formula  symmetry  functional  atomic volume [Å³/atom]  experimental value
BeScB  P63/mmc  DFT-r2SCAN  11.6  -
RuNb2B2  P4/mnc  DFT-r2SCAN  11.9  -
Sn5AuAg2P6  I-42m  DFT-r2SCAN  23.1  -
Mn3Rb2S4  Ibam  r2SCAN+rVV10  24.0  -
Ga4SnSb2Te  I-42m  r2SCAN+rVV10  28.9  -
ReB  P-6m2  DFT-PBEsol  10.5  -
BiAsO3  P-1  r2SCAN+D4  15.4  -
Ti2InO5  P2/m  revTPSS  13.3  -
L21 TiFe2Ge  -  r2SCAN+rVV10  11.7  -
ZnBeTe2  R3m  DFT-r2SCAN  25.6  -
BeGa2S4  I-4  r2SCAN+rVV10  18.9  -
NiCu2Zn  I4/mmm  DFT-r2SCAN  11.5  NiCu2Zn (P4/mmm): volume 12.01 Å³/atom (diffraction)